Computed values

Formula; Symmetry; Case; experiment; Method; Remark; Result
gaseous IrO2I2; -; name: diiododioxoiridium; -; B2GP-PLYP-D3(BJ)//ωB97X-D3(BJ); "not checked against measurements; probably a little low, as the bonds to iodine come out too short"; negative-ion vertical detachment energy 4.68 eV
H at the Mo(110)/TaN(0001) coincidence interface with Ta-terminated WC-type TaN; -; energetically preferred interstitial site, solute coverage of one atom per 1.05 nm², surface unit cells matched 15:14, relative rotation 0.4°, 1.4% and -0.7% strain on TaN; -; DFT-r2SCAN; "not checked against measurements; an idealized interface, with no sites tried inside the TaN"; energy change on moving the solute from an interstitial site in bulk Mo to the segregation site -0.82 eV
amorphous silicon nitride with excess silicon and 13 at.% incorporated H (SiN:H, simulated as Si52N56H16); -; reaction Si-Si + H2O → Si-OH + H-Si of one molecule with one Si-Si bond, at one 2.34 Å bond picked as typical, with the attacked Si bonded to 3 N and 1 Si, and the leaving Si to 2 N and 2 Si at angles of 98°, 118° and 121° to the bond, in the product; -; r2SCAN+rVV10; the glass is a bond-switching model; "Si···Si separation between the attacked centre and the departing atom 2.94 angstrom; Si(attacked)–O(molecule) distance 1.68 angstrom; separation of the migrating hydrogen from the molecule-derived oxygen 2.24 angstrom; separation between the departing silicon and the hydrogen being transferred 1.46 angstrom"
gas-phase protolysis Al(CH3CH(CH3)O)(CH3)2 + HCl → Al(CH3CH(CH3)O)(CH3)Cl + CH4; -; -; -; transition-state theory with Eckart tunneling on PW6B95-D3(BJ)//ωB97X-D3(BJ); the same calculation in ωB97M-V missed its lab check on rates; "log10 k at 100 °C (high-pressure limit, k in cm³ molecule⁻¹ s⁻¹) -15.1; log10 k at 200 °C (high-pressure limit, k in cm³ molecule⁻¹ s⁻¹) -14.8; log10 k at 300 °C (high-pressure limit, k in cm³ molecule⁻¹ s⁻¹) -14.6; log10 k at 400 °C (high-pressure limit, k in cm³ molecule⁻¹ s⁻¹) -14.5"
scission of AlH(CH3)2Cl* into AlH(CH3)2* and Cl* on γ-TiAl(110) terminated by Al; -; -; -; rev-vdW-DF2; "this method puts whole depositions too far uphill; a bond is so stretched that an adsorbate may be little more than its pieces"; reaction energy at infinite separation of the adsorbed species 0.12 eV
MoO2 adsorbed on tetragonal MoSi2(110) with mixed Mo/Si termination; -; -; -; r2SCAN+rVV10//rev-vdW-DF2; the same calculation in rev-vdW-DF2 missed its lab check on binding energies; "harmonic Gibbs free energy of adsorption at 10 Pa and 200 °C -4.15 eV; harmonic Gibbs free energy of adsorption at 10 Pa and 300 °C -3.87 eV; harmonic Gibbs free energy of adsorption at 10 Pa and 400 °C -3.59 eV"
H-passivated Si(001)-(2×1) with nonrebonded SB step edges; -; "reaction Si3H8(g) + H* → SiH3* + Si2H6(g) (exchange with a surface group; the molecule's Si atom gives one of its own H atoms to the leaving group, and takes the surface's) at a surface Si atom at a step's edge, surface cell area 4.73 nm²"; -; r2SCAN+rVV10; -; "Si-Si bond length of the newly formed bond in the product 2.35 angstrom; formed Si-H bond length in the final state (FS) 1.49 angstrom"
aqueous conversion of [Fe(NH2OH)(H2O)5]²⁺ (octahedral, quintet, ligand bound by 1 O on N, protonated at amine N) to [Fe(NH2OH)(H2O)5]²⁺ (octahedral, quintet, ligand bound by 1 O on NH, protonated at coordinated O on N); -; ligand, in any protonation state: hydroxylamine; -; LC-ωPBE-D3(BJ)/SMD//B3LYP-D4 with no outer waters; not checked against measurements; Gibbs energy change under standard-state conditions at 25 °C 21.1 kJ mol⁻¹
alpha-Ga2O3; R-3c; titanium-for-gallium substitution, +1 charge state, 1 × 10²⁰ defects per cm³, excluding scattering by free carriers, isotropic average; -; HSE06 (partly with r2SCAN force constants) + T-matrix and Boltzmann transport; "the same calculation in r2SCAN missed its lab check on dopants that give free carriers; the defect's scattering is probably a little low"; "lattice contribution to thermal conductivity at 300 K including boundary scattering with Lb = 20 nm 5.53 W m⁻¹ K⁻¹; lattice contribution to thermal conductivity at 300 K including boundary scattering with Lb = 100 nm 8.38 W m⁻¹ K⁻¹; lattice contribution to thermal conductivity at 300 K including boundary scattering with Lb = 1000 nm 12.1 W m⁻¹ K⁻¹"
TiO2 (structure type α-PbO2) with Te-for-Ti substitution at a level of 2 Te per 8 f.u.; -; quasi-random site occupation (one cell), zero-stress geometry; -; HSE06 on r2SCAN+rVV10 geometries; "the same calculation in r2SCAN+rVV10 missed its lab check; these methods wrongly put other TiO2 phases below rutile; the α-PbO2-type cell's phonons weren't tested"; energy relative to rutile -46.9 meV per formula unit
beta-Si3N4; -; osmium-for-silicon substitution, net spin moment: 2 μB for charge +2, 1 μB for charge +1; -; DFT-r2SCAN; "the spin is unsure; one charge would lose its carrier to a band; from an extrapolated curve; such barriers missed their lab check, and real ones can be far lower"; Marcus barrier height for hole trapping at the defect with charge +1 0.22 eV
non-polar orthorhombic (Pbcn) HfO2 with La on 6.25% of the cation sites and Ta on 6.25% of the cation sites; -; stress-free, one quasi-random Hf28La2Ta2O64 cell; -; r2SCAN+rVV10; -; "average AIM (Bader) charge of La 2.17 e; average AIM (Bader) charge of Hf 2.73 e; average AIM (Bader) charge of Ta 3.04 e; average AIM (Bader) charge of O -1.36 e"
clean platinum (111) surface; -; ordered monolayer of the thiol C8H18S (R-SH → RS* + ½ H2, R = octyl); -; BEEF-vdW on rev-vdW-DF2 geometries; "not checked against measurements; a small difference, which magnifies errors"; "incremental reaction energy per added molecule (3.75 → 4.28 nm⁻², negative if exothermic) -1.0 eV; incremental reaction energy per added molecule (4.28 → 5.00 nm⁻², negative if exothermic) -0.4 eV"
pair of neutral Y and Cd atoms in vacuum; -; pair energy minus the sum of the isolated-atom energies, lowest state found; -; scalar-relativistic PBE0; not checked against measurements; "interatomic potential at 2.2 Å 2.493 eV; interatomic potential at 2.4 Å 1.123 eV; interatomic potential at 2.6 Å 0.475 eV; interatomic potential at 2.8 Å 0.059 eV; interatomic potential at 3 Å -0.142 eV"
NiSi; Pmmn; a < b setting; a = 3.027 Å (powder XRD, on the paper's own axes); DFT-r2SCAN; -; "length of lattice vector a 2.9519 angstrom; cell parameter along the b axis 3.2825 angstrom; length of lattice vector c 4.6689 angstrom"
twofold-coordinated N with a dangling bond (bonded to two Si) near the Si3N4/Si(001) interface; -; 1.6 Å into the amorphous Si3N4 from interface 1, total charge 0, reaction: N• + H2 → N-H + H; -; HISS; "one path at one site in one model; the dangling bond's spin starts on another atom; the bonds that change differ from those named; not checked against measurements"; "activation energy of the forward reaction 1.43 eV; reverse energy barrier 1.10 eV; total-energy change from initial to final state 0.33 eV"
reaction RuH2(PF3)4(g) + 3/2 [Al(CH3)2Cl]2(g) + 1/2 H2(g) → RuAl(s) + 2 Al(CH3)3(g) + 4 PF3(g) + 3 HCl(g); -; -; -; rev-vdW-DF2; this method missed its lab check, putting depositions too far uphill; "reaction energy (electronic) 6.38 eV; reaction free energy at 200 °C with each gas at 1 bar 1.52 eV; reaction free energy at 300 °C with each gas at 1 bar 0.59 eV; reaction free energy at 400 °C with each gas at 1 bar -0.32 eV"
Cl on O's site in amorphous In-Ga oxide (In:Ga = 2:1); -; at an O site originally bonded to Ga at 1.85 Å, In at 2.17 Å, In at 2.18 Å, Ga at 2.23 Å; -; DD-PBE0; "a learned potential made the glass; not checked against measurements; one site in one model"; transition level ε(+1/-1) measured down from the CBM -0.55 eV
Si adatom on CrB-structured CaSi(001) with mixed Ca–Si termination; -; ideal truncation of the bulk crystal; -; RPBE; "not checked against measurements; this ideal face wouldn't be stable in equilibrium"; E_f,eff (300 °C, stoichiometric bulk reference) 0.13 eV
otherwise uncovered (110) surface of GaAs; -; reaction CH3* + H* → CH4(g) (recombinative desorption) at two top atoms that surface each other across a trough (Ga-CH3 and As-H), surface cell area 1.35 nm²; -; ωB97M-V//r2SCAN+rVV10; r2SCAN+rVV10 missed its lab check on barriers; "forward activation energy 1.44 eV; Eb,rev referenced to the adsorbed products 2.22 eV"
bare Ru(0001); -; "tetrakis(ethylmethylamido)hafnium adsorbed on a full inhibitor layer of butanal (bound by butanal → C4H7O* + ½ H2; 3.8 per nm²), 1.57 nm² cell"; -; r2SCAN+rVV10; -; "minimum molecule–inhibitor H–H distance 2.02 angstrom; vertical position of the precursor's Hf atom relative to the topmost non-hydrogen atom of the unperturbed layer, positive above 2.6 angstrom; net molecular charge in the adsorbed state (Bader partitioning) 0.02 e"
the gas-phase dissociative ionization e⁻ + Si(O)MeF → Si(O)Me + F⁺ + 2 e⁻; -; -; -; PBE0-D3(BJ)//ωB97X-D3(BJ); not checked against measurements; thermochemical onset at 0 K 23.64 eV
gas-phase silylation Ta((CH3)3CN)(N(CH3)2)3 + SiH4 → Ta((CH3)3CN)(N(CH3)2)2(SiH3) + HN(CH3)2; -; -; -; transition-state theory with Eckart tunneling on r2SCAN-D4//ωB97X-D3(BJ); not checked against measurements; "log10 k at 100 °C (high-pressure limit, k in cm³ molecule⁻¹ s⁻¹) -28.0; log10 k at 200 °C (high-pressure limit, k in cm³ molecule⁻¹ s⁻¹) -24.7; log10 k at 300 °C (high-pressure limit, k in cm³ molecule⁻¹ s⁻¹) -22.6; log10 k at 400 °C (high-pressure limit, k in cm³ molecule⁻¹ s⁻¹) -21.0"
gas-phase reaction [InHMe2]2 → 2 InHMe2; -; -; -; a collision-limit estimate on ωB97M-V//PBE0-D3(BJ); not checked against measurements; "common logarithm of an upper bound on the high-pressure-limit rate constant in s⁻¹ at 200 °C 9.2; common logarithm of an upper bound on the high-pressure-limit rate constant in s⁻¹ at 300 °C 11.0; common logarithm of an upper bound on the high-pressure-limit rate constant in s⁻¹ at 400 °C 12.3"
amorphous In-Ga-Zn oxide (In:Ga:Zn = 4:2:3); -; "In atom (bonded to 5 O; 3.47 Å from the defect) at an O vacancy (charge +2; the missing O was bonded to 2 In and 2 Zn; nearest metals In at 2.2 Å, Zn at 2.3 Å, Zn at 2.4 Å, In at 2.5 Å and In at 3.4 Å)"; -; HSE06 on r2SCAN geometries; "such values missed their lab check, which had only other elements; a learned potential made the glass"; ¹¹⁵In NQCC (C_Q) -147 MHz
pair of neutral Y and Pt atoms in vacuum; -; pair energy minus the sum of the isolated-atom energies, lowest state found; -; scalar-relativistic LDA; "not checked against measurements; lacks spin-orbit coupling, which matters here"; "interatomic potential at 1.1 Å 142.4 eV; interatomic potential at 1.2 Å 86.58 eV; interatomic potential at 1.3 Å 51.81 eV; interatomic potential at 1.4 Å 29.71 eV; interatomic potential at 1.5 Å 15.63 eV; interatomic potential at 1.6 Å 6.694 eV"
bulk InP (F-43m) in which 1.56% of the indium sites are occupied by tin (impurity density 3.1×10²⁰ cm⁻³); -; neutral dopant repeated periodically, cell clamped at the dopant-free r2SCAN+rVV10 lattice, SO coupling ignored; -; DFT-r2SCAN; "not checked against measurements; the sampled k-points may miss some valleys"; Fermi energy above the conduction band edge for jellium doping of the pure host to the same electron density 0.819 eV
tetragonal (P42/nmc) phase of ZrO2 doped with Ba on 3.12% of cation sites, with 1.56% of the O sites vacant for charge compensation; -; in-plane lattice fixed to the polar phase's (111) plane at -1% biaxial strain, most stable orientation of this phase, one Zr31BaO63 special quasirandom structure; -; DFT (LDA); "the same calculation in r2SCAN+rVV10 missed its lab check; linear only in small fields"; "mean static relative permittivity at constant strain 48.9; clamped static out-of-plane κ for a fourfold axis about 55° to the film normal 63.4; lowest principal static dielectric constant at constant strain 22.8; intermediate principal static dielectric constant at constant strain 42.8; maximum principal static dielectric constant, strain-clamped 81.1"
InGaZnO4; P2/m; defect pair of a tin-for-gallium substitution and a lithium-for-zinc substitution, cation-ordered structure, lowest-energy configuration for each charge state; -; DFT-HSE06; "the pair may not be bound; the supercell may bias an open shell's anisotropy; a charge isn't stable at this strain; not checked against measurements"; Fermi level above EV at which the stable charge state changes between +2 and +1, with +2% biaxial strain in the (001) plane -0.084 eV
bare m-HfO2(-111) surface; -; "C atom (in C4H12NSi; bonded to N and 3 C) of reacted SiH2(NHtBu)2 (split into C4H12NSi (on Hf and O) and C4H10N (on Hf)), surface coverage 0.76 nm⁻²"; -; r2SCAN+rVV10; other products may be lower; "C-N bond distance 1.51 angstrom; shortest C-C bond distance 1.52 angstrom; longest C–C bond length 1.53 angstrom; height h above the top non-H atom of the adsorbate-free slab 2.5 angstrom"
lanthanum-doped wurtzite GaN (33.3% of cation sites); -; (0001) film, +1% biaxial strain, Ga32La16N48 SQS cell, homogeneous polarization switching via the h-BN-like structure; -; DFT-PBEsol; not checked against measurements; "ferroelectric switching barrier 284.3 meV per formula unit; ΔE between final and initial polarization states, E_final − E_initial, with dopants kept on their original sites 4.5 meV per formula unit; half the switched polarization along c 105.6 μC/cm2"
Mo(acac)2 → Mo(acac) + acac (all species adsorbed on Mo(110)); -; acac: acetylacetonate; -; rev-vdW-DF2; "this method missed its lab check; only an estimate, as no saddle converged"; forward activation barrier from the adsorbed reactant 1.87 eV